Compound, Symmetry, Case, Method, Remark, Calculated bandgap energy [eV], experiment
Sn5GeSi10, P2, "under biaxial strain of +2% in the (100) plane, other dimensions fixed", HSE06, -, 0.44, -
cubic rubidium trifluorozincate, -, "under biaxial strain of +1.5% in the (111) plane, other dimensions fixed", WC+SOC, -, 3.42, -
Zr3Si3N8, R3, -, HSE06@PBE, -, 3.89, -
InGa2AlSe6, Cm, -, PBEsol+D3(BJ), -, 0.40, -
ScAl3O6, R3, uniaxially strained by +3.6% along [0001], GW (G0W0 from PBE), -, 8.09, -
lanthanum scandium oxide, P3m1, -, HSE06, -, 5.16, LaScO3 (Pnma): band gap 6.0 eV (onset of optical conductivity)
Re2S3Se, P3m1, in the unit cell of W2S3Se, LDA, -, 0.00, -
BaCaRu2O6, I-42m, on the lattice of SrCaRu2O6, SCAN, -, 0.00, -
rocksalt calcium monotelluride, -, uniaxially strained by -1% along [001], HSE06@PBE, -, 2.30, unstrained CaTe (Fm-3m): optical gap 4.1 eV
ZnPbSe2, P4mm, -, HSE06, -, 0.00, -
Zr2Ti3N5, R-3m, -, r²SCAN, -, 0.00, -
Zr2CN, R-3m, +1.5% biaxial strain in the (0001) plane, PBEsol, -, 0.00, -
AlInSb2, P-4m2, -, HSE06, -, 1.52, -
Co3O4, Fd-3m, -, PBEsol, not the ground state; doubtful: the gap is so narrow that the bands may be crossed or inverted, 0.06, -
AlB3N3P, P3m1, -, optB88-vdW, -, 0.87, -
CdHgTe2, P1, -, HSE06@PBE, -, 0.74, -
magnesium aluminium oxide, Imma, -, PBEsol, -, 4.65, -
Ga6PN5, P31m, (0001) plane strained biaxially by +0.5%, PBEsol, -, 1.28, -
SrTiO3, Imma, "-2.4% biaxial strain in the (001) plane, other dimensions held", r2SCAN+rVV10, -, 2.42, "unstrained SrTiO3 (perovskite, Pm-3m): band gap 3.25 eV (indirect)"
HfZr2GeO8, I-4, -, PBE, -, 4.19, -
SnZnSi2O6, C2/c, -, PBEsol, -, 3.16, -
Ga3AlO6, R3, -, HSE06@PBE, -, 5.07, "Al0.5Ga1.5O3 (alloy, monoclinic beta, C2/m): band gap 5.15 eV (film, XPS energy loss onset)"
Ti2WCN2, P3m1, -, MS2, -, 0.00, -
cotunnite (plumbous chloride), Pnma, -, HSE06@PBE, "doubtful: the k-points may have missed a band edge, or a crossing of bands", 4.76, "band gap 4.86 eV (probably a direct gap, at an unstated temperature, from optical spectra, on microcrystals embedded in NaCl)"